## InGa$_3$N$_4$ (R3m)
rSCAN results
theoretical band gap: 0.94 eV
experiment: InGa3N4 (alloy, P63mc): band gap = 2.55 eV (film, 105 nm, 295 K, optical transmission)

## SnPd2Cu (Fm-3m)
HSE06 results
lowest optical phonon at the zone centre (negative if imaginary): 124.4 cm⁻¹

## PbBrI (P21/m), +2% biaxial strain in the (100) plane, other dimensions held
rVV10 results
energy relative to the unstrained cell: 3.589 meV/atom
mean in-plane stress, positive in tension: 0.694 GPa

## Y$_5$Ta$_2$O$_{12}$ (C2/m)
HISS+SOC results
remark: doubtful: a missing or small moment may come from starting with too little spin, or none
density of states within about 0.4 eV of the Fermi level: 0.055 states/eV per atom

## Ti3MoGe2 (P-3m1)
rev-vdW-DF2 results
remark: doubtful: it includes the strain energy of another functional's geometry
formation energy: -0.48 eV per atom

## Ca$_2$PdPt (Fm$\bar{3}$m)
r²SCAN results
volume: 21.0 Å³ per atom

## Ga$_5$PAsSb$_3$ (Imm2)
r²SCAN results
theoretical smallest direct gap: 0.496 eV

## tantalum dioxyfluoride (TaO$_2$F) (Imma)
HSE12s results
theoretical band gap: 4.35 eV
experiment: TaO2F (perovskite-type with empty A site, Pm-3m): band gap = 4.1 eV (powder, diffuse reflectance)

## wurtzite cadmium telluride (P6$_3$mc), -0.5% axial strain in the [0001] direction
SCAN results
energy relative to the unstrained cell: -0.114 meV/atom
uniaxial stress, positive in tension: -0.318 GPa

## TaNb$_4$W (C2/m)
PBEsol results
longitudinal speed of sound in a polycrystal: 4.705 km/s
transverse speed of sound in a polycrystal: 1.926 km/s
elastic Debye temperature: 251.7 K

## SnSbSe$_3$ (R$\bar{3}$)
rVV10 results
elastic constant C44: 10.63 GPa
Poisson's ratio (Hill average): 0.306

## trigonal selenium (P3$_1$21), -0.75% axial strain in the [1$\bar{1}$00] direction
optB88-vdW results
remark: doubtful: it relaxed to a cell whose proportions differ from the given one's by over 8%
volume: 26.8 Å³ per atom
experiment: unstrained Se (P3121): volume = 26.10 Å³/atom (diffraction)

## 2H-niobium diselenide, shear strain of +1.5% between the [1$\bar{1}$00] and [0001] directions
HSE06+D3(BJ) results
lowest optical phonon at the zone centre (negative if imaginary): 22.83 cm⁻¹

## Ti$_4$Ni$_4$In$_2$SbAs (I$\bar{4}$)
PBEsol results
volume: 16.3 Å³ per atom

## La2ScAg (P4mm)
HSE06 results
elastic constant C13: 31.30 GPa
elastic constant C33: 39.66 GPa
elastic constant C44: 24.37 GPa
Poisson's ratio (Hill average): 0.294
longitudinal speed of sound in a polycrystal: 3.149 km/s
transverse speed of sound in a polycrystal: 1.701 km/s

## Ti$_2$RuSi$_2$ (Immm), +1.6% biaxial strain parallel to (001)
r2SCAN+SOC results
theoretical band gap: 0.00 eV

## AgCdAlSe3 (Cm)
PBEsol results
lowest optical phonon at the zone centre (negative if imaginary): 29.54 cm⁻¹

## SrCa3O4 (Pm-3m), +1% biaxial strain in the (001) plane
PBEsol results
remark: without LO-TO splitting
highest zone-center phonon: 406 cm⁻¹

## In$_2$Ga$_5$Sb$_7$ (R3m)
PBEsol results
elastic constant C44: 23.79 GPa
Poisson's ratio (Hill average): 0.272
Vickers hardness (empirical estimate): 3.907 GPa
longitudinal speed of sound in a polycrystal: 3.837 km/s
transverse speed of sound in a polycrystal: 2.148 km/s
elastic Debye temperature: 228.4 K

## Sr$_2$OsH$_6$ (Fm$\bar{3}$m)
PET-OMat-S+D3(BJ) (machine-learned potential) results
volume: 12.0 Å³ per atom

## Sr$_2$RuH$_6$ (Fm$\bar{3}$m), +3% biaxial strain parallel to (001)
r2SCAN+D3(BJ)-ATM results
volume: 12.5 Å³ per atom
experiment: unstrained Sr2RuH6 (Fm-3m): volume = 12.19 Å³/atom (diffraction)

## Li$_2$ScTlS$_2$Se$_2$ (P1)
PET-MAD-S 1.6 (machine-learned potential) results
lowest optical phonon at the zone centre (negative if imaginary): 66.15 cm⁻¹

## Zr4SeS (P-6m2)
HSE06 results
remark: doubtful: the average over energy may be far from the value at the Fermi level itself, and can even change the other way
density of states within about 0.2 eV of the Fermi level: 0.388 states/eV per atom

## Cs2Al2P2S (C2/m)
HSE06 results
theoretical smallest direct gap: 2.830 eV